WMo2VS8 in Pmm2, orthorhombic, -0.75% biaxial strain parallel to (100) by PBE+D3(BJ) -> density of states within about 0.4 eV of the Fermi level 0.244 states/eV per atom, energy relative to the unstrained cell 1.111 meV/atom, mean in-plane stress, positive in tension -1.186 GPa
Ni3GeSi2 in P2_1/m, monoclinic, +2% biaxial strain in (001), no Poisson relaxation by DFT (PBEsol) -> density of states within about 0.4 eV of the Fermi level 0.320 states/eV per atom, energy relative to the unstrained cell 10.94 meV/atom, mean in-plane stress, positive in tension 7.055 GPa
Nb3Mo3Co7 in R3m, +1% uniaxial strain along [0001] by DFT-LDA -> density of states within about 0.4 eV of the Fermi level 1.189 states/eV per atom, energy relative to the unstrained cell 1.562 meV/atom, uniaxial stress, positive in tension 4.194 GPa
TiFe6Si6 in P6/mmm, hexagonal by DFT (PBE) -> density of states within about 0.4 eV of the Fermi level 0.832 states/eV per atom, spin polarisation near the Fermi level -39.95 %, largest spin moment on one atom 1.266 μB
SnTeO5 in Amm2, orthorhombic, in the unit cell of SnWO5 by SCAN (remark: doubtful) -> density of states within about 0.4 eV of the Fermi level 0.091 states/eV per atom
magnetite (Fe3O4), -1.2% uniaxial deformation along [111] by DFT (PBE) (remark: not the ground state; doubtful: the cells may be in different spin or electronic states, so their differences needn't come from the stated change) -> density of states within about 0.4 eV of the Fermi level 0.912 states/eV per atom, spin polarisation near the Fermi level -46.71 %, largest spin moment on one atom 3.833 μB, energy relative to the unstrained cell -22.35 meV/atom, uniaxial stress, positive in tension -0.439 GPa [experiment: unstrained Fe3O4 (Fd-3m): ordered moment 3.82 μB (for Fe, A site, polarized neutron diffraction)]
Ta4WTi2C7 in Cm, -0.8% biaxial strain in the (001) plane by LAK (remark: doubtful: the average over energy may be far from the value at the Fermi level itself, and can even change the other way) -> density of states within about 0.4 eV of the Fermi level 0.287 states/eV per atom
ScCo4Al8 in I4/mmm, tetragonal, -1.6% biaxial strain parallel to (110) by DFT-LDA -> density of states within about 0.4 eV of the Fermi level 0.655 states/eV per atom
Sn2SiGeSe8 in Imm2, orthorhombic by DFT (PBEsol) -> density of states within about 0.4 eV of the Fermi level 0.450 states/eV per atom
In3Al3N4P2 in P3m1, trigonal, P = 9 GPa by DFT (r2SCAN) -> density of states within about 0.4 eV of the Fermi level 0.068 states/eV per atom
TiTaWVC2 in Pm, monoclinic by optB88-vdW -> density of states within about 0.4 eV of the Fermi level 0.482 states/eV per atom
RuCoPd2Si8 in P4mm, tetragonal by DFT (PBEsol) -> density of states within about 0.4 eV of the Fermi level 0.296 states/eV per atom
Ta5Ge3 in P6_3/mcm, hexagonal, in the unit cell of Ta5Si3 by DFT (PBE) (remark: doubtful) -> density of states within about 0.4 eV of the Fermi level 0.608 states/eV per atom
B2 MgAg by DFT (r2SCAN) -> density of states within about 0.4 eV of the Fermi level 0.271 states/eV per atom
TiTaNb5N7 in I4mm, tetragonal, P = 2 GPa by PW91 -> density of states within about 0.4 eV of the Fermi level 0.448 states/eV per atom
Bi2TaSe3 in P3m1, trigonal by DFT (PBE) -> density of states within about 0.4 eV of the Fermi level 0.549 states/eV per atom
InCuO in Cmme, orthorhombic by DFT (PBEsol) -> density of states within about 0.4 eV of the Fermi level 0.177 states/eV per atom
klockmannite CuSe in P63/mmc by DFT (r2SCAN) -> density of states within about 0.4 eV of the Fermi level 0.327 states/eV per atom
RuIr2TaO8 in Cmm2, orthorhombic by DFT (PBE) -> density of states within about 0.4 eV of the Fermi level 0.412 states/eV per atom, spin polarisation near the Fermi level -4.44 %, largest spin moment on one atom 0.472 μB
Ag2Ni3SbO8 in R-3m, at 12 GPa by TPSS -> density of states within about 0.4 eV of the Fermi level 0.352 states/eV per atom, spin polarisation near the Fermi level 90.86 %, largest spin moment on one atom 0.847 μB
Sr3TiMoO7 in I4mm, tetragonal, +3% biaxial strain parallel to (100) by optB88-vdW -> density of states within about 0.4 eV of the Fermi level 0.239 states/eV per atom
Hf2Ti5N7 in Immm, orthorhombic, -2.4% biaxial strain parallel to (001) by DFT (PBE) -> density of states within about 0.4 eV of the Fermi level 0.369 states/eV per atom
VW7N8 in P3m1, trigonal by DFT (PBEsol) -> density of states within about 0.4 eV of the Fermi level 0.422 states/eV per atom
Sc3Co2Si3 in Cmcm, orthorhombic, P = 10 GPa by TPSS -> density of states within about 0.4 eV of the Fermi level 0.633 states/eV per atom
Nd2MnO4 in Fmmm, orthorhombic by DFT (r2SCAN) -> density of states within about 0.4 eV of the Fermi level 0.470 states/eV per atom, largest spin moment on one atom 3.134 μB
HfZrVRe3 in P6_3mc, hexagonal, +3% biaxial strain parallel to (0001) by DFT-LDA -> density of states within about 0.4 eV of the Fermi level 0.807 states/eV per atom
Nb2W2Se5Te3 in P3m1 by DFT (PBEsol) -> density of states within about 0.4 eV of the Fermi level 0.425 states/eV per atom
Hf3CN2 in P6_322, hexagonal, +2.4% biaxial strain in (0001), no Poisson relaxation by DFT (r2SCAN) -> density of states within about 0.4 eV of the Fermi level 0.263 states/eV per atom, energy relative to the unstrained cell 27.86 meV/atom, mean in-plane stress, positive in tension 15.24 GPa
GaInBAs3 in P6_3mc, hexagonal by DFT-LDA -> density of states within about 0.4 eV of the Fermi level 0.405 states/eV per atom
TiFe2 in C2/m, monoclinic by DFT (PBEsol) (remark: not the ground state) -> density of states within about 0.4 eV of the Fermi level 1.526 states/eV per atom, largest spin moment on one atom 1.380 μB [experiment: TiFe2 (P63/mmc): ordered moment 1.4 μB (for Fe, the largest, on the 6h site, at 4 K)]
TiRuO4 in P-42_1m, tetragonal, +0.5% biaxial strain parallel to (100) by TPSS -> density of states within about 0.4 eV of the Fermi level 0.505 states/eV per atom
W3NbS8 in P-6m2, hexagonal, -1.5% biaxial strain parallel to (0001) by r²SCAN+rVV10 (remark: doubtful) -> density of states within about 0.4 eV of the Fermi level 0.180 states/eV per atom